DFT results

formula & space group & case & lab value & theory & cell volume per atom [Å^3/atom] \\
\hline
hexagonal BaMg$_{3}$Se$_{4}$ & No. 194 & - & - & PBE & 24.2 \\
triclinic Na$_{6}$Ru$_{3}$O$_{10}$ & No. 1 & - & - & r2SCAN & 12.0 \\
orthorhombic CsMnSeS & No. 71 & - & - & r2SCAN & 32.1 \\
SrGeBr4 & P2/m & - & - & r2SCAN+rVV10 & 32.8 \\
trigonal Si$_{7}$C$_{4}$N$_{4}$ & No. 156 & - & - & r2SCAN & 10.4 \\
tetragonal SrCaPb & No. 129 & - & SrCaPb (Pnma): volume = 35.84 Å³/atom (diffraction) & r2SCAN & 39.9 \\
CsSiBS4 & I-4 & - & - & r2SCAN & 26.6 \\
tetragonal Dy$_{2}$ScS$_{3}$ & No. 139 & - & - & PBEsol & 19.2 \\
K3Ag8F6 & P-3 & no spin & - & r2SCAN & 17.0 \\
orthorhombic LuSeCl & No. 59 & - & - & r2SCAN+rVV10 & 27.0 \\
tetragonal RbAgCdTe$_{2}$ & No. 119 & - & - & PBEsol & 31.0 \\
rhombohedral AgNiCl$_{3}$ & No. 161 & - & - & r2SCAN & 19.8 \\
tetragonal Mn2As & P4/nmm & - & volume = 14.86 Å³/atom (diffraction) & PBE & 13.8 \\
trigonal Sr$_{2}$NiH$_{4}$ & No. 164 & - & - & r2SCAN & 14.2 \\
cubic Tl$_{2}$AuCrF$_{6}$ & No. 225 & - & - & r2SCAN+U & 16.4 \\
zinc-blende gallium nitride & - & - & GaN (P63mc): volume = 11.52 Å³/atom (diffraction) & r2SCAN & 11.4 \\